NiBr2 [#166] by rev-vdW-DF2 -> volume per atom 23.2 Å³ per atom; vs measured: volume 24.21 Å³/atom (diffraction)